Experiment gives Bi2Fe4O9 (Pbam) a = 7.905, b = 8.428, c = 6.005 Å (diffraction, on the paper's own axes). Bi2Fe4O9 [Pbam] was studied in r2SCAN+U, where its lattice parameter along the a axis equals 8.036 angstrom, its length of lattice vector b equals 8.462 angstrom and its lattice constant c equals 6.036 angstrom.
In experiments on Tl3PS4 (Pnma), a = 8.733, b = 10.849, c = 8.959 Å (diffraction, on the paper's own axes). Tl₃PS₄ [Pnma] was studied in optB88-vdW, where its lattice parameter along the a axis equals 8.872 angstrom, its length of lattice vector b equals 10.889 angstrom and its lattice constant c equals 9.094 angstrom.
Experimentally, SiC (F-43m) has a = 4.358 Å (β). 3C-SiC [F-43m] was studied in LAK, where its lattice parameter along the a axis equals 4.367 angstrom.
In experiments on CaCO3 (R-3c), a = 4.989, c = 17.062 Å (calcite, 299 K, X-ray powder diffraction). calcite CaCO₃ was studied in HSE06 hybrid DFT, where its lattice parameter along the a axis equals 5.003 angstrom and its lattice constant c equals 17.159 angstrom.
In the lab, V2CAs (P63/mmc) shows a = 3.11, c = 11.3 Å (MAX phase). Within LAK, V₂CAs MAX phase is found to have a lattice parameter along the a axis of 3.127 angstrom and a lattice constant c of 11.352 angstrom.
When YNiAl (P-62m) is measured, a = 7.036, c = 3.839 Å (polycrystal, powder X-ray diffraction). Within PBE0, YNiAl [P-62m] is found to have a lattice parameter along the a axis of 6.979 angstrom and a lattice constant c of 3.862 angstrom.
In experiments on BN (F-43m), a = 3.616 Å (c-BN, 298 K, X-ray structural analysis). Within BLYP, zinc-blende BN is found to have a lattice parameter along the a axis of 3.647 angstrom.
Experiment gives Ag7AsS6 (P213) a = 10.475 Å (diffraction). Within r2SCAN0, argyrodite-type Ag₇AsS₆ is found to have a lattice parameter along the a axis of 10.531 angstrom.
Experimentally, MgH2 (P42/mnm) has a = 4.501, c = 3.01 Å (α, rutile). Within r2SCANh, α-MgH₂ is found to have a lattice parameter along the a axis of 4.478 angstrom and a lattice constant c of 2.994 angstrom.
When IrV3 (Pm-3n) is measured, a = 4.785 Å (Cr3Si type). A15 IrV₃ was studied in DFT-LDA, where its lattice parameter along the a axis equals 4.691 angstrom.
As measured, Mg2Ca (P63/mmc) has a = 6.225, c = 10.18 Å (hexagonal, X-ray diffraction). Mg₂Ca [P6₃/mmc] was studied in optB86b-vdW, where its lattice parameter along the a axis equals 6.209 angstrom and its lattice constant c equals 9.970 angstrom.
As measured, Cs5P5Se12 (P-4) has a = 13.968, c = 7.546 Å (292 K, diffraction). Within HSE06 hybrid DFT, Cs5P5Se12 [P-4] is found to have a lattice parameter along the a axis of 14.302 angstrom and a lattice constant c of 7.702 angstrom.
Experimentally, GeI2 (P-3m1) has a = 4.249, c = 6.833 Å (hexagonal, single crystal). Within r2SCAN+D4, CdI2-type GeI₂ is found to have a lattice parameter along the a axis of 4.241 angstrom and a lattice constant c of 6.979 angstrom.
Measurements on BiSI (Pnma) find a = 8.513, b = 4.176, c = 10.262 Å (powder X-ray diffraction, on the paper's own axes). demicheleite-(I) (BiSI) was studied in DFT-LDA, where its lattice parameter along the a axis equals 8.312 angstrom, its length of lattice vector b equals 4.108 angstrom and its lattice constant c equals 10.013 angstrom.
Experiment gives SrTa2O6 (Pnma) a = 11.013, b = 7.632, c = 5.621 Å (diffraction, on the paper's own axes). Within rVV10, SrTa2O6 [Pnma] is found to have a lattice parameter along the a axis of 11.177 angstrom, a length of lattice vector b of 7.709 angstrom and a lattice constant c of 5.668 angstrom.
As measured, Cd12Ge17B8O58 (P-4) has a = 14.928, c = 4.697 Å (293 K, diffraction). Cd₁₂Ge₁₇B₈O₅₈ [P-4] was studied in MS2, where its lattice parameter along the a axis equals 14.945 angstrom and its lattice constant c equals 4.713 angstrom.